Calculated properties

2H-WTe2 [P63/mmc], sheet, 3 layers by PBEsol => electron affinity 3.77 eV
InAlAsSb [P3m1], (11-20) face, 4.3-Å-thick slab by PBEsol => electron affinity 3.73 eV
alumotantite (aluminium tantalate), (010) face, 11.3-Å-thick slab by PBE => electron affinity 3.64 eV
InGaSSe, sheet by HSE06@PBE (remark: doubtful) => electron affinity 3.91 eV
InGaZnO4 [R3m], (11-20) surface, 6.7 Å film by PBE0+D4 => electron affinity 3.98 eV
AlB$_{2}$N$_{3}$ [Cm], (010) face, 5.3-Å-thick slab by LDA => electron affinity 2.86 eV
ZrO2 [P42/nmc], (100) surface, 9.1 Å film by LAK => electron affinity 2.01 eV; vs measured: ZrO2 (phase not stated): electron affinity = 2.4 eV
Zn3SO2 [Cmc21], (110) surface, 10.2 Å film by AM05 => electron affinity 4.38 eV
NaCl-type calcium selenide, (001) face, 5.9-Å-thick slab by PBE => electron affinity 2.47 eV; vs measured: CaSe (Fm-3m): electron affinity = 2.32 eV (temperature dependence of conductivity and thermionic emission)
Sb2Se2Te [R3m], sheet, 1 layer by PBE (remark: doubtful) => electron affinity 3.93 eV
Cd$_{2}$PCl, film, in (11-20) orientation,, ≈9-Å-thick layer with the outermost P substituted by Bi, indices in the ordered crystal's lattice basis by r²SCAN+D3(BJ) => electron affinity 3.92 eV
ScAlN$_{2}$ [P4/mmm], (110) face, 15.0-Å-thick slab by LDA => electron affinity 2.91 eV